Simulation summary

Crystal; Space group; Case; Functional; Result; measured
rhombohedral cadmium selenide; R3m; -; PBEsol; average volume per atom 28.1 A^3/atom; CdSe (P63mc): volume 28.05 Å³/atom (diffraction)
ZrTaC2; P4mm; on the lattice of TiTaC2; PBEsol; bulk resistivity at room temperature 13.1 micro-ohm cm; -
orthorhombic AlB₃P₂Sb₂; Cmm2; pressurized to 12 GPa; MS1; average volume per atom 15.5 A^3/atom; -
orthorhombic AgCd₂GaO₄; Pmn2₁; -; HISS; electron effective mass 0.28 m₀; -